Within r2SCAN meta-GGA, ScAsTe (space group P4/nmm) is found to have a bulk elastic modulus of 71 GPa.

When unstrained Nb3B4 (Immm) is measured, the volume is 10.97 Å³/atom (diffraction). Within HSE12s, Nb3B4 (space group Immm, No. 71) (+2% biaxial strain in the (100) plane) is found to have an atomic volume of 10.6 A^3/atom.

Al5PdTb (space group P4/mmm, No. 123) was studied in DFT (PBEsol), where its atomic volume equals 17.8 A^3/atom.

Within r²SCAN+rVV10, MgPd5Ag2 (space group I4/mmm) is found to have a density of states within about 0.2 eV of the Fermi energy of 0.706 states/eV per atom.

NiAl2 (space group I4/mcm, No. 140) was studied in MN12-SX, where its density of states within about 0.4 eV of the Fermi energy equals 0.298 states/eV per atom.

In experiments on PtTi (Pm-3m), a = 3.192 Å (diffraction). Within r2SCAN meta-GGA, B2 PtTi is found to have a D_calc of 12.75 g cm⁻³, an avg. NN distance r_NN of 2.739 Å, a cell length a of 3.163 Å and a shortest Pt–X distance (X any atom) of 2.739 Å.

Within DFT (PBEsol), Ga5Al2Sb7 (space group I-4m2) (+2.4% uniaxial strain along [001], other dimensions held) is found to have a calculated VBM–CBM gap of 0.16 eV.

Fe2PdTe4 (space group C2/m, No. 12) was studied in PET-OMat-S (machine-learned potential), where its formation enthalpy equals -0.12 eV per atom.

Mg3Ir2Sc3 (space group P-62m, No. 189) was studied in r²SCAN+SOC, where its density of states within about 0.2 eV of the Fermi energy equals 0.603 states/eV per atom.

Measurements on SiC (phase not stated) find a hole mass of 1 m_e. carborundum (space group P3m1, No. 156) was studied in MVS, where its orientationally averaged effective hole mass (harmonic average) equals 0.553 m0 and its median energy of optical transitions equals 8.403 eV.

NiAuSn6 (space group R-3) was studied in PBEsol+DMFT, where its largest paramagnetic-state d-shell local moment at long times equals 0.023 Bohr magnetons, its maximum short-time (τ = 0) d-shell moment equals 0.937 Bohr magnetons and its quasi-particle mass in units of the bare band mass equals 1.028.

Within DFT (PBEsol), Ag3P11 (space group Cm, No. 8) (-3% biaxial strain in the (001) plane) is found to have an effective mass of electrons of 0.42 m0.

Zn3MgS4 (space group P-43m, No. 215) was studied in HISS, where its bulk elastic modulus equals 76 GPa.

Nb3Si5C8 (space group P3m1, No. 156) was studied in HSE06 hybrid DFT, where its density of states within about 0.4 eV of the Fermi energy equals 0.245 states/eV per atom.

When unstrained PdMn (CuAuI type, P4/mmm) is measured, the ordered moment is 4.4 μB (for Mn, 298 K, neutron diffraction). Within EV93, PdMn (space group P4/mmm, No. 123) (+2% biaxial strain in the (001) plane) (remark: not the ground state) is found to have a density of states within about 0.2 eV of the Fermi energy of 0.426 states/eV per atom, an avg. Fermi velocity v_F of 6.176 10⁵ m/s, a spin polarisation in the vicinity of the Fermi level of -38.34 % and a maximum atom-resolved spin moment of 3.969 Bohr magnetons.

SrTaBiO6 (space group P312) was studied in DFT (PBEsol) (remark: doubtful), where its orientationally averaged effective hole mass (harmonic average) equals 5.200 m0.

CdAl5Sr4 (space group Amm2, No. 38) was studied in HSE06 hybrid DFT, where its formation enthalpy equals -0.21 eV per atom.

Within r2SCAN meta-GGA, Al5Cu6Ta (space group Cmmm, No. 65) (+1.6% biaxial strain in the (001) plane) is found to have a cell length a of 4.138 Å, a unit cell dimension b of 12.72 Å, a unit-cell edge length c of 6.127 Å, a D_calc of 7.181 g cm⁻³, an avg. NN distance r_NN of 2.521 Å and a minimum first-shell distance around Ta of 2.670 Å.

In experiments on SbI3 (R-3), the volume is 42.20 Å³/atom (diffraction). antimony(III) iodide (space group P-31m, No. 162) was studied in r²SCAN+rVV10, where its atomic volume equals 41.3 A^3/atom.

Sn4Cu2La3 (space group C2/m, No. 12) (-2% biaxial strain in the (100) plane) was studied in DFT (PBEsol), where its density of states within about 0.2 eV of the Fermi energy equals 0.443 states/eV per atom, its energy difference ΔE with respect to the unstrained lattice equals 10.58 meV atom⁻¹ and its average in-plane stress (σ_xx + σ_yy)/2 (tensile > 0) equals -3.381 GPa.

Within r2SCAN meta-GGA, Al3Ni2Co3Ti2 (space group P4mm, No. 99) is found to have a net magnetic moment μ of 0.30 Bohr magnetons per atom.

Fe6Si (space group R-3m, No. 166) (at 5 GPa) was studied in DFT (PBEsol), where its volume change equals -2.077 %.

Within rev-vdW-DF2, VTi3C2P2 (space group P-6m2, No. 187) (P-6m2 order with 15% unlike pairs) is found to have a density of states within about 0.4 eV of the Fermi energy of 0.446 states/eV per atom.

InZn4Cu5 (space group P4/mmm, No. 123) (+0.8% uniaxial strain along [110]) was studied in DFT (PBEsol), where its density of states within about 0.2 eV of the Fermi energy equals 0.232 states/eV per atom, its energy difference ΔE with respect to the unstrained lattice equals 0.375 meV atom⁻¹ and its σ (uniaxial, tension positive) equals 0.727 GPa.